{"compound": "ZrTiSi₂", "space_group": "P2₁/m", "method": "MACE-MPA-0 (machine-learned potential)", "bulk modulus B_0 [GPa]": 150}
{"compound": "WSSe", "system": "2D sheet, +1% in-plane biaxial strain", "method": "r²SCAN+SOC", "remark": "doubtful", "electron affinity (EA) [eV]": 3.7}
{"compound": "KAg2PS4", "space_group": "I-42m", "system": "at 4 GPa", "method": "LDA (VWN)", "calculated direct band gap [eV]": 1.126}
{"compound": "ScPb₂NbO₆", "space_group": "Amm2", "method": "PBE", "V/N [Å^3/atom]": 14}
{"compound": "FeCoMnNi", "space_group": "Pmmm", "system": "on the lattice of FeCoPtNi", "experiment": "unstrained FeCoMnNi (fcc, Fm-3m): saturation moment per atom = 0.19 μB (as-cast, not at 0 K)", "method": "PBEsol", "remark": "doubtful", "net magnetic moment μ [μB per atom]": 2.0}
{"compound": "delafossite CuTaN₂", "space_group": "R3̄m", "system": "biaxial ε_∥ = +1.6%, (101̄0) plane", "method": "RPBE+U", "remark": "doubtful", "effective mass of electrons [m_0]": 0.42}
{"compound": "GeSi₁₅", "space_group": "Amm2", "system": "biaxial ε_∥ = +1%, (010) plane", "method": "r²SCAN", "unit-cell edge length a [Å]": 7.794, "b-axis lattice constant [Å]": 7.677, "unit-cell parameter c [Å]": 11.00, "volumetric mass density [g/cm3]": 2.491, "mean nearest-neighbor separation [Å]": 2.363, "shortest Ge–X distance (X in the first shell) [Å]": 2.399}
{"compound": "Hg₃SiO₅", "space_group": "P4/nmm", "method": "PBE", "V/N [Å^3/atom]": 14}
{"compound": "CdZnTe₂", "space_group": "R3m", "method": "PBE", "remark": "without LO-TO splitting", "ω_max(Γ) [cm⁻¹]": 164}
{"compound": "PbMgSSe", "space_group": "P3m1", "method": "AM05+SOC", "calculated direct band gap [eV]": 0.810}
{"compound": "NaBa2Mn3O6", "space_group": "Fmmm", "method": "PBE+U", "V/N [Å^3/atom]": 15}
{"compound": "γ-TiAl", "space_group": "P4/mmm", "method": "LDA", "electronic DOS in a window of about ±0.2 eV centered on the Fermi energy [states/eV per atom]": 0.936, "Fermi-surface average of v_F [10⁵ m/s]": 3.582}
{"compound": "L12 Fe₃Pd", "experiment": "volume = 13.91 Å³/atom (diffraction)", "method": "EAM (force field)", "V/N [Å^3/atom]": 13}
{"compound": "Ir2NiCuAl4", "space_group": "Cmmm", "system": "+2.4% uniaxial strain along [010], other dimensions held", "method": "LDA (VWN)", "electronic DOS in a window of about ±0.2 eV centered on the Fermi energy [states/eV per atom]": 0.336}
{"compound": "Ag₅CuSn₂", "space_group": "Pm", "method": "PET-MAD-S 1.6 (machine-learned potential)", "lowest zone-center optical phonon frequency (negative if imaginary) [cm⁻¹]": 61.06}
{"compound": "TiMo₃S₈", "space_group": "P6̄m2", "method": "r²SCAN+D3(BJ)", "V/N [Å^3/atom]": 18}
{"compound": "Co₃Ti₂Si₄", "space_group": "P3̄m1", "method": "r²SCAN", "electronic DOS in a window of about ±0.2 eV centered on the Fermi energy [states/eV per atom]": 0.627}
{"compound": "Pt₃Se₄Te₂", "system": "2D sheet, -1% in-plane biaxial strain", "method": "PBEsol", "electronic DOS in a window of about ±0.2 eV centered on the Fermi energy [states/eV per atom]": 0.269, "E_strain [meV per atom]": 2.600, "mean in-plane 2D stress (positive = tensile) [N/m]": -2.676}
{"compound": "Fe₂CoCu", "space_group": "P2/m", "system": "biaxial ε_∥ = +3.6%, (001) plane", "method": "PBE", "unit-cell edge length a [Å]": 4.578, "b-axis lattice constant [Å]": 2.615, "unit-cell parameter c [Å]": 4.353, "volumetric mass density [g/cm3]": 7.985, "mean nearest-neighbor separation [Å]": 2.535, "shortest Fe–X distance (X in the first shell) [Å]": 2.535}
{"compound": "CdI2", "space_group": "P42/nmc", "experiment": "CdI2 (P3m1): volume = 35.47 Å³/atom (diffraction)", "method": "r²SCAN+D3(BJ)", "remark": "doubtful", "V/N [Å^3/atom]": 41}
{"compound": "C", "space_group": "Cmcm", "experiment": "C (Fd-3m): volume = 5.67 Å³/atom (313 K, diffraction)", "method": "LDA", "V/N [Å^3/atom]": 6}
{"compound": "CrBr₃", "space_group": "R3̄", "experiment": "optical gap = 1.68 eV (4.2 K, optical absorption)", "method": "rev-vdW-DF2", "calculated band gap E_g [eV]": 1.3}
{"compound": "InSbTe₃", "system": "2D sheet", "method": "PBEsol", "remark": "doubtful", "vacuum work function [eV]": 5.0}
{"compound": "Mo2RhNiAl4", "space_group": "R-3m", "system": "at 12 GPa", "method": "PBE", "unit-cell edge length a [Å]": 4.232, "unit-cell parameter c [Å]": 20.51, "volumetric mass density [g/cm3]": 7.226, "mean nearest-neighbor separation [Å]": 2.540}